{"formula": "hcp Zn", "sg": "P63/mmc", "xc": "GGA-PBE", "mean atomic volume [Å^3/atom]": 15.2, "measured": "volume 15.21 Å³/atom (diffraction)"}
{"formula": "K₂PdF₄", "sg": "I4/mmm, tetragonal", "xc": "PET-MAD-S 1.6 (machine-learned potential)", "mean atomic volume [Å^3/atom]": 17.1}